{"compound": "Mg4As2BrCl", "space_group": "P2/m", "method": "DFT-PBE", "remark": "doubtful: the cell's symmetry or starting geometry may have kept it from a lower structure", "energy of formation [eV/atom]": -0.92}
{"compound": "Ge3 N8 Si3", "space_group": "Pm", "method": "PET-OMat-S (machine-learned potential)", "energy of formation [eV/atom]": -0.60}
{"compound": "Mo1 O9 Te2", "space_group": "P-3m1", "method": "GLLB-SC", "calculated smallest direct gap [eV]": 2.174}
{"compound": "F6 Mg1 Pb1", "space_group": "P4/mmm", "system": "under 1.5 GPa pressure", "method": "MACE-MPA-0 (machine-learned potential)", "volume [Å³/atom]": 18.3, "lab value": "F6 Mg1 Pb1 (R-3) at ambient pressure: volume = 13.88 Å³/atom (diffraction)"}
{"compound": "Cd4 Hg1 Se5", "space_group": "I-4", "method": "DFT-PBEsol", "energy of formation [eV/atom]": -0.49}
{"compound": "zinc-blende GaAs", "space_group": "F-43m", "method": "GFN1-xTB (tight binding)", "volume [Å³/atom]": 24.1, "lab value": "volume = 22.59 Å³/atom (diffraction)"}
{"compound": "cubic perovskite SrTiO3", "method": "PBE+U", "volume [Å³/atom]": 12.2, "lab value": "volume = 11.85 Å³/atom (diffraction)"}
{"compound": "Cd2 S1 Se1", "space_group": "P-4m2", "system": "under biaxial strain of +0.75% in the (001) plane", "method": "HSEsol", "calculated smallest direct gap [eV]": 1.557}
{"compound": "phenacite-type Ge3N4", "system": "initialized in the P63/m phase", "method": "PBE+D3(BJ)", "energy of formation [eV/atom]": -0.11, "lab value": "Ge3N4 (phase not stated): formation enthalpy = -0.0967 eV/atom (298 K)"}
{"compound": "tetragonal SnTiO3", "space_group": "P4mm", "method": "WC", "remark": "doubtful", "mean electron mass [m_e]": 0.97}
{"compound": "Hf2 S1 Se2 Te1", "space_group": "P3m1", "system": "P3m1 ordered phase, 20% dissimilar pairs", "method": "PBE+D3(BJ)", "lattice constant a [Å]": 3.706, "lattice constant c [Å]": 12.37, "density [g/cm³]": 7.613, "mean distance to the nearest neighbour [Å]": 2.655}
{"compound": "Ge4 Ni1 Pd2 Ru1", "space_group": "Pm", "method": "DFT-PBEsol", "density [g/cm³]": 9.304, "mean distance to the nearest neighbour [Å]": 2.434, "lattice constant a [Å]": 5.737, "lattice constant b [Å]": 3.252, "lattice constant c [Å]": 6.343, "β of the conventional cell [°]": 90.35}
{"compound": "HfVO4", "space_group": "P-4m2", "method": "DFT-PBEsol", "density [g/cm³]": 8.092, "lattice constant a [Å]": 3.456, "lattice constant c [Å]": 5.040, "mean distance from the V site to its 4 nearest neighbours [Å]": 1.958}
{"compound": "Si5 Sn1", "space_group": "P3m1", "method": "DFT-r2SCAN", "remark": "doubtful: it includes the strain energy of another functional's geometry", "energy of formation [eV/atom]": 0.11}
{"compound": "Ge2Sb2Te5", "space_group": "Cm", "method": "DFT-r2SCAN", "volume [Å³/atom]": 31.8}
{"compound": "InNbC2", "space_group": "P63mc", "system": "-1.2% biaxial strain in the (11-20) plane", "method": "DFT-PBEsol", "energy relative to the unstrained cell [meV/atom]": 3.052, "mean in-plane stress, positive in tension [GPa]": -2.545}
{"compound": "Co", "space_group": "Fm-3m", "method": "EAM (force field)", "bulk modulus [GPa]": 197, "lab value": "bulk modulus = 187 GPa (fcc)"}
{"compound": "LiBiTi2O6", "space_group": "R3", "method": "DFT-r2SCAN", "remark": "doubtful", "shortest distance from Bi to its first shell of neighbours [Å]": 2.319}
{"compound": "YCd4BiO4", "space_group": "P4/mmm", "method": "DFT-PBE", "bulk modulus [GPa]": 69}
{"compound": "O2 Zr1", "space_group": "P4_2/nmc", "system": "+3% strain applied along the [110] axis", "method": "MACE-MPA-0 (machine-learned potential)", "volume [Å³/atom]": 12.0, "lab value": "unstrained O2 Zr1 (P42/nmc): volume = 11.16 Å³/atom (diffraction)"}
{"compound": "Au5 Co3", "space_group": "P4mm", "method": "EAM (force field)", "bulk modulus [GPa]": 176}
{"compound": "Mo", "method": "AM05", "density of states within about 0.2 eV of the Fermi level [states/eV per atom]": 0.615, "mean Fermi velocity [10⁵ m/s]": 7.942}
{"compound": "Fe2Cd3Ge", "space_group": "Fd-3m", "method": "DFT-PBE", "lattice constant a [Å]": 11.84}
{"compound": "Cr2 Mn1 O4", "space_group": "I4_1md", "method": "rigid-ion Morse (force field)", "remark": "doubtful", "shear modulus (Hill average) [GPa]": 59.56, "Young's modulus (Hill average) [GPa]": 159.8, "Poisson's ratio (Hill average)": 0.341, "longitudinal speed of sound in a polycrystal [km/s]": 7.171, "transverse speed of sound in a polycrystal [km/s]": 3.520, "elastic Debye temperature [K]": 529.1}
{"compound": "O6 Si2 Sn1 Zn1", "space_group": "C2/c", "system": "under biaxial strain of +0.75% in the (100) plane", "method": "DFT-r2SCAN", "remark": "doubtful", "hole mass (harmonic mean over directions) [m_e]": 3.555}
{"compound": "O8 Si1 Zr3", "space_group": "P2/m", "system": "under 10 GPa pressure", "method": "DFT-r2SCAN", "mean electron mass [m_e]": 0.73}
{"compound": "MnP-type NiSi", "space_group": "Pnma", "method": "DFT-PBE", "volume [Å³/atom]": 12.2, "lab value": "volume = 12.15 Å³/atom (diffraction)"}
{"compound": "CrNiO2", "space_group": "P3m1", "method": "DFT-PBE", "energy of formation [eV/atom]": -0.95}
{"compound": "high quartz (SiO2)", "system": "under biaxial strain of +3% in the (10-10) plane", "method": "MACE-MPA-0 (machine-learned potential)", "energy relative to the unstrained cell [meV/atom]": 16.72, "mean in-plane stress, positive in tension [GPa]": 6.344}
{"compound": "O2 Sn1", "space_group": "P6_222", "method": "PET-MAD-S 1.6 (machine-learned potential)", "volume [Å³/atom]": 22.5, "lab value": "O2 Sn1 (P42/mnm): volume = 11.91 Å³/atom (diffraction)"}
{"compound": "Au2 Hf2 N3 P1 Rb2", "space_group": "Fmm2", "method": "PET-OMAD-S (machine-learned potential)", "remark": "without LO-TO splitting", "top optical phonon [cm-1]": 785}
{"compound": "cubic CoO", "space_group": "Fm-3m", "method": "MACE-MPA-0 (machine-learned potential)", "remark": "not the ground state", "volume [Å³/atom]": 10.2, "lab value": "volume = 9.68 Å³/atom (diffraction)"}